Calculated properties

compound & space group & case & theory & remark & result & measured \\
\hline
Ga1 N3 Sc1 Y1 & P3m1, trigonal & at the lattice parameters of ScInGaN$_{3}$ & PBEsol & - & direction-averaged hole mass m$_{h}$ (harmonic mean) 0.603 m0 & - \\
rock-salt burnt lime & - & +1.6% uniaxial deformation along [111] & GLLB-SC & - & direction-averaged hole mass m$_{h}$ (harmonic mean) 0.959 m0 & - \\
Cs1 La1 S2 & R$\bar{3}$m, rhombohedral & - & LDA & doubtful & direction-averaged hole mass m$_{h}$ (harmonic mean) 0.856 m0 & - \\
RbLaS2 & R-3m & on the lattice of KLaS2 & PBEsol & doubtful & direction-averaged hole mass m$_{h}$ (harmonic mean) 0.718 m0 & - \\
Al2 B1 P3 & I$\bar{4}$m2, tetragonal & -0.5% uniaxial deformation along [100] & r²SCAN & - & direction-averaged hole mass m$_{h}$ (harmonic mean) 0.345 m0 & - \\
Al1 B2 N2 P1 & I$\bar{4}$m2, tetragonal & -2.4% (001) biaxial strain & r²SCAN & - & direction-averaged hole mass m$_{h}$ (harmonic mean) 0.349 m0 & - \\
Ga2 N3 Sc1 & I$\bar{4}$m2, tetragonal & at the lattice parameters of Ga$_{2}$AlN$_{3}$ & TASK & - & direction-averaged hole mass m$_{h}$ (harmonic mean) 0.881 m0 & - \\
wurtzite aluminium nitride & P6$_{3}$mc, hexagonal & - & LDA & - & direction-averaged hole mass m$_{h}$ (harmonic mean) 0.700 m0 & - \\
K2PtBr4 & P4/mmm & - & r²SCAN & doubtful & direction-averaged hole mass m$_{h}$ (harmonic mean) 3.641 m0 & - \\
rock-salt strontium monosulfide & Fm$\bar{3}$m, cubic & +1.2% (001) biaxial strain & PW91 & - & direction-averaged hole mass m$_{h}$ (harmonic mean) 0.526 m0 & - \\
smithsonite (ZnCO3) & R-3c & - & GLLB-SC & - & direction-averaged hole mass m$_{h}$ (harmonic mean) 1.791 m0 & - \\
wurtzite zinc monoxide & P6$_{3}$mc, hexagonal & at 4 GPa & PBE+D3(BJ) & - & direction-averaged hole mass m$_{h}$ (harmonic mean) 0.454 m0 & ZnO (P63mc) at ambient pressure: hole mass 0.59 m_e (overall value) \\
calcite-type ScBO3 & R-3c & - & r²SCAN & - & direction-averaged hole mass m$_{h}$ (harmonic mean) 1.744 m0 & - \\
Mg1 O3 Zn2 & I4/mmm, tetragonal & -2.25% uniaxial deformation along [001] & PBEsol & - & direction-averaged hole mass m$_{h}$ (harmonic mean) 1.094 m0; strain energy 3.224 meV atom⁻¹ & - \\
cristobalite-type BPO4 & I-4 & at 1.5 GPa & PW91 & doubtful & direction-averaged hole mass m$_{h}$ (harmonic mean) 3.700 m0 & - \\
cubic boron monoarsenide & F$\bar{4}$3m, cubic & +1.5% (001) biaxial strain & PBEsol & - & direction-averaged hole mass m$_{h}$ (harmonic mean) 0.220 m0; strain energy 5.414 meV atom⁻¹; mean in-plane stress (negative in compression) 4.441 GPa & - \\
rock-salt caesium fluoride & - & -1% (001) biaxial strain & r²SCAN & - & direction-averaged hole mass m$_{h}$ (harmonic mean) 1.867 m0; strain energy 1.405 meV atom⁻¹; mean in-plane stress (negative in compression) -0.641 GPa & - \\
stishovite (silicon(IV) oxide) & P4$_{2}$/mnm, tetragonal & - & LDA & - & direction-averaged hole mass m$_{h}$ (harmonic mean) 1.215 m0 & - \\
Hg1 Mg1 S2 & P$\bar{4}$m2, tetragonal & -2% (001) biaxial strain & PBE+D3 & - & direction-averaged hole mass m$_{h}$ (harmonic mean) 0.388 m0; strain energy 2.327 meV atom⁻¹; mean in-plane stress (negative in compression) -0.785 GPa & - \\
C2 Ge1 Zr1 & R3m, rhombohedral & - & PBEsol & doubtful & direction-averaged hole mass m$_{h}$ (harmonic mean) 0.643 m0 & - \\
cubic BaSnO3 & Pm-3m & at 5 GPa & PBE+D3(BJ)+SOC & doubtful & direction-averaged hole mass m$_{h}$ (harmonic mean) 0.972 m0 & - \\
Be1 Hg1 Te3 Zn1 & P3m1, trigonal & - & PBE & - & direction-averaged hole mass m$_{h}$ (harmonic mean) 0.158 m0; isotropic shear modulus μ (Hill approximation) 20.48 GPa; VRH-averaged elastic modulus E 53.03 GPa; elastic stiffness constant C$_{11}$ 69.53 GPa; elastic stiffness constant C$_{12}$ 27.08 GPa & - \\
Ga1 H1 Si1 Sr1 & P3m1, trigonal & +2% (0001) biaxial strain & r2SCAN+D3(BJ) & - & direction-averaged hole mass m$_{h}$ (harmonic mean) 0.662 m0; strain energy 7.380 meV atom⁻¹; mean in-plane stress (negative in compression) 3.337 GPa & - \\
B1 Ga1 P1 Sb1 & P3m1, trigonal & +1% (0001) biaxial strain & PBEsol & - & direction-averaged hole mass m$_{h}$ (harmonic mean) 0.227 m0; strain energy 2.698 meV atom⁻¹; mean in-plane stress (negative in compression) 2.256 GPa & - \\
In2 N3 Sc1 & P$\bar{3}$m1, trigonal & - & PBEsol & - & direction-averaged hole mass m$_{h}$ (harmonic mean) 0.405 m0; isotropic shear modulus μ (Hill approximation) 109.9 GPa; VRH-averaged elastic modulus E 276.3 GPa; elastic stiffness constant C$_{11}$ 364.4 GPa; elastic stiffness constant C$_{12}$ 112.4 GPa & - \\
antifluorite dirubidium selenide & Fm$\bar{3}$m, cubic & -1.5% (001) biaxial strain & r²SCAN & doubtful & direction-averaged hole mass m$_{h}$ (harmonic mean) 2.522 m0 & - \\
wurtzite ZnS & P63mc & -1% uniaxial strain along [0001] & PBE & - & direction-averaged hole mass m$_{h}$ (harmonic mean) 0.410 m0; strain energy 0.877 meV atom⁻¹; σ (uniaxial, tension positive) -1.183 GPa & unstrained ZnS (P63mc): hole mass 0.49 m_e (in the basal plane, top) \\
rutile tin(IV) oxide & - & -2.4% (001) biaxial strain & PBE+rVV10L & - & direction-averaged hole mass m$_{h}$ (harmonic mean) 1.358 m0 & - \\
cubic diamond (carbon) & - & +1.6% (001) biaxial strain & SCC-DFTB (tight binding) & - & direction-averaged hole mass m$_{h}$ (harmonic mean) 0.427 m0; strain energy 11.21 meV atom⁻¹; mean in-plane stress (negative in compression) 19.38 GPa & unstrained C (diamond, Fd-3m): hole mass 0.75 m_e (298 K) \\
KO$_{3}$Cl phase II & R3m, rhombohedral & - & WC & - & direction-averaged hole mass m$_{h}$ (harmonic mean) 2.401 m0 & - \\
wurtzite CdSe & P63mc & at 1 GPa & LDA & - & direction-averaged hole mass m$_{h}$ (harmonic mean) 0.146 m0 & CdSe (P63mc) at ambient pressure: hole mass 0.6 m_e (density-of-states) \\
delafossite CuAlO2 & R-3m & - & PBEsol & doubtful & direction-averaged hole mass m$_{h}$ (harmonic mean) 1.953 m0 & hole mass 0.9 m_e (delafossite 3R, single crystal, in the basal plane, 300 K, ARPES) \\